DFT results

We ran GGA-PBEsol on a Na-for-Sc substitution in wolframite-type ScNbO4 (1 out of 4) and found that its substitution energy is 9.23 eV. When RuAg2Zn5 intermetallic (Fmmm, orthorhombic) is calculated with r2SCAN-L (remark: doubtful), the density of states within about 0.4 eV of the Fermi energy is 0.363 states/eV per atom. When a Zn-for-Li substitution in LiInW2O8 (lithium indium tungsten oxide) (C2/c, monoclinic) (1 out of 4) is calculated with vdW-DF2, the computed width of the largest electronic gap close to EF is 3.142 eV and the computed gap between the highest occupied and lowest unoccupied levels is 0.000 eV. We ran LDA on Mg2PN3 (Cmc21) and found that its computed width of the largest electronic gap close to EF is 3.735 eV and its computed gap between the highest occupied and lowest unoccupied levels is 3.735 eV. As measured, it has a band gap of 5.0 eV (powder, diffuse reflectance). We ran r²SCAN on a neutral O vacancy (4-fold site) in Sr2BiNbO6 (R3) (30-atom cell) and found that its maximum displacement of a host atom from its unrelaxed position is 0.352 Å. We ran rev-vdW-DF2 on As substituting for N (site 2 of 4) in NbW4CN4 (P3m1) (1 in 16) (remark: doubtful: it includes the strain energy of another functional's geometry) and found that its substitution energy is 3.63 eV. We ran GGA-PBEsol on a neutral Ir-site vacancy in IrGe4 (iridium germanide) (C2/c, monoclinic) (30 atoms/cell) and found that its density of states within about 0.4 eV of the Fermi energy is 0.381 states/eV per atom. When a (101)-oriented surface of Sc3Zn2In intermetallic (P4/mmm, tetragonal) (9.5 Å slab) is calculated with TM, the work function is 3.67 eV.